crystal & space group & case & experimental value & functional & remark & result \\
\hline
Sc$_{4}$CS$_{2}$ & Cmmm & - & - & SevenNet-l3i5 (machine-learned potential) & - & formation energy -1.29 eV/atom \\
Sc$_{3}$Zn$_{2}$Ga & P-3m1 & -1.6% biaxial strain parallel to (0001) & - & r2SCAN & - & volume 18.0 Å³/atom \\
BaSi$_{2}$ & P6$_{3}$mc & - & BaSi2 (P-3m1): volume 25.20 Å³/atom (diffraction) & PET-MAD-S 1.6 (machine-learned potential) & - & volume 26.6 Å³/atom \\
GeSi$_{5}$ & P3m1 & P = 0.5 GPa & - & r2SCAN & without LO-TO splitting & highest zone-center phonon 510 cm-1 \\
Hf2NbSi & P4/mmm & - & - & LDA & - & density of states within about 0.2 eV of the Fermi level 0.719 states/eV per atom; mean Fermi velocity 3.693 10⁵ m/s \\
Mo2GeSi3 & Amm2 & - & - & RPA@r2SCAN & - & formation energy -0.34 eV/atom \\
SrCaCdAsSb & Cmc2$_{1}$ & -1% uniaxial strain parallel to [100] & - & PBEsol & - & volume 28.3 Å³/atom \\
ordered In$_{0.5}$Al$_{0.5}$P$_{0.75}$Sb$_{0.25}$ & Amm2 & - & - & PET-OMat-S (machine-learned potential) & - & shear modulus (Hill average) 32.13 GPa; Young's modulus (Hill average) 81.74 GPa; Poisson's ratio (Hill average) 0.272; Vickers hardness (empirical estimate) 4.852 GPa; longitudinal speed of sound in a polycrystal 5.045 km/s; transverse speed of sound in a polycrystal 2.823 km/s \\